With HSE06@PBE, we obtain for a neutral Ge-on-Hf antisite defect (Ge_Hf) (site 2 of 2) in Hf2GeSiO8 (#82) (supercell of 24 atoms) a calculated maximum gap around the Fermi energy of 3.358 eV and a calculated HOMO-LUMO energy gap ΔEHL of 3.358 eV.
Calculations on Zn2CdMgO4 (#6) with PBE+D3(BJ) yield a calculated maximum gap around the Fermi energy of 0.791 eV and a calculated HOMO-LUMO energy gap ΔEHL of 0.791 eV.
With HSE06@PBE, we obtain for Ga8TeSe7 (P3m1) a calculated maximum gap around the Fermi energy of 1.217 eV and a calculated HOMO-LUMO energy gap ΔEHL of 1.217 eV.
Calculations on a neutral Cl-on-P antisite defect (Cl_P) in Cd2PCl (#160) (supercell of 28 atoms) with DFT-PBE yield a calculated maximum gap around the Fermi energy of 0.772 eV and a calculated HOMO-LUMO energy gap ΔEHL of 0.772 eV.
With mBJ, we obtain for 15R-ZnS (R3m) a calculated maximum gap around the Fermi energy of 3.829 eV and a calculated HOMO-LUMO energy gap ΔEHL of 3.829 eV. Experimentally, ZnS (sphalerite, F-43m) has a band gap of 3.6 eV (at Γ).
Calculations on a C atom occupying a N lattice site (C_N) in B3P2N (#36) (1 out of 8) with GFN1-xTB (tight binding) yield a calculated maximum gap around the Fermi energy of 3.107 eV and a calculated HOMO-LUMO energy gap ΔEHL of 0.000 eV.
With DFT-PBE, we obtain for CdI2-type HfSe2 a calculated maximum gap around the Fermi energy of 0.394 eV and a calculated HOMO-LUMO energy gap ΔEHL of 0.394 eV. As measured, HfSe2 (P-3m1) has a band gap of 1.13 eV.
With DFT-PBEsol, we obtain for a Cl atom occupying an O lattice site (Cl_O) (4-fold site) in Sc2O3 (#12) (1 out of 18) a calculated maximum gap around the Fermi energy of 3.514 eV and a calculated HOMO-LUMO energy gap ΔEHL of 0.000 eV. As measured, undoped Sc2O3 (Ia-3) has a band gap of 6.0 eV (approximate).
With r²SCAN+D3(BJ), we obtain for neutral interstitial Sn (Sn_i) in SnMgO2 (#6) (supercell of 24 atoms) a calculated maximum gap around the Fermi energy of 0.595 eV and a calculated HOMO-LUMO energy gap ΔEHL of 0.595 eV.
With PBE0, we obtain for a neutral Cd-on-Mg antisite defect (Cd_Mg) (site 3 of 4) in ordered Mg0.8Cd0.2Se (#8) (supercell of 30 atoms) a calculated maximum gap around the Fermi energy of 3.316 eV and a calculated HOMO-LUMO energy gap ΔEHL of 3.316 eV.
Calculations on an In atom occupying an Al lattice site (In_Al) in SnAl2ZnO6 (#164) (1 out of 8) with HSEsol yield a calculated maximum gap around the Fermi energy of 0.314 eV and a calculated HOMO-LUMO energy gap ΔEHL of 0.314 eV.
Calculations on a neutral Se vacancy (V_Se) (site 3 of 3) in MoWSe3Te (#156) (supercell of 24 atoms) with DFT-PBEsol yield a calculated maximum gap around the Fermi energy of 0.426 eV and a calculated HOMO-LUMO energy gap ΔEHL of 0.426 eV.
With DFT (LDA), we obtain for Sb2As2Se3Te3 (#8) a calculated maximum gap around the Fermi energy of 0.223 eV and a calculated HOMO-LUMO energy gap ΔEHL of 0.223 eV.
Calculations on MgBi2TiO6 (R3) with DFT-HSE06 yield a calculated maximum gap around the Fermi energy of 3.869 eV and a calculated HOMO-LUMO energy gap ΔEHL of 3.869 eV.
With DFT-HSE06, we obtain for a neutral Ga vacancy (V_Ga) (site 3 of 3) in AlGa3P2As2 (#156) (supercell of 32 atoms) a calculated maximum gap around the Fermi energy of 1.474 eV and a calculated HOMO-LUMO energy gap ΔEHL of 0.000 eV.
With DFT-PBEsol, we obtain for FeAsCl (#31) a calculated maximum gap around the Fermi energy of 0.342 eV and a calculated HOMO-LUMO energy gap ΔEHL of 0.342 eV.
With PBE0@PBE, we obtain for wurtzite H4NF a calculated maximum gap around the Fermi energy of 8.802 eV and a calculated HOMO-LUMO energy gap ΔEHL of 8.802 eV.
Calculations on neutral interstitial H (H_i) in fluorite-type SrCl2 (supercell of 24 atoms) with DFT-HSE06 yield a calculated maximum gap around the Fermi energy of 5.025 eV, a calculated HOMO-LUMO energy gap ΔEHL of 5.025 eV, a total spin magnetic moment of the cell of 1 μB and a largest atomic spin magnetic moment of 0.845 μB. Measurements on undoped SrCl2 (Fm-3m) find a band gap of 7.5 eV.
With DFT-HSE06, we obtain for a neutral Ga-on-Sc antisite defect (Ga_Sc) (site 2 of 4) in Sc2GaN3 (#156) (supercell of 36 atoms) a calculated maximum gap around the Fermi energy of 3.255 eV and a calculated HOMO-LUMO energy gap ΔEHL of 3.255 eV.
With PBE0@PBE, we obtain for AlGaO3 (#148) a calculated maximum gap around the Fermi energy of 6.631 eV and a calculated HOMO-LUMO energy gap ΔEHL of 6.631 eV. Measurements on AlGaO3 (alloy, R-3c) find a band gap of 6.45 eV (film, XPS energy-loss onset).
With DFT-HSE06, we obtain for a P atom occupying an O lattice site (P_O) (site 2 of 3) in Te2GeO6 (#14) (1 out of 24) (remark: doubtful) a calculated maximum gap around the Fermi energy of 2.071 eV.
With mBJ, we obtain for half-Heusler PtScSb a calculated maximum gap around the Fermi energy of 0.764 eV and a calculated HOMO-LUMO energy gap ΔEHL of 0.764 eV.
Calculations on BIBO (BiB3O6) with PBE0 yield a calculated maximum gap around the Fermi energy of 6.024 eV and a calculated HOMO-LUMO energy gap ΔEHL of 6.024 eV. As measured, it has a band gap of 4.55 eV (single crystal).
With DFT-PBEsol, we obtain for ordered K2Se0.5Te0.5 (#166) a calculated maximum gap around the Fermi energy of 2.023 eV and a calculated HOMO-LUMO energy gap ΔEHL of 2.023 eV.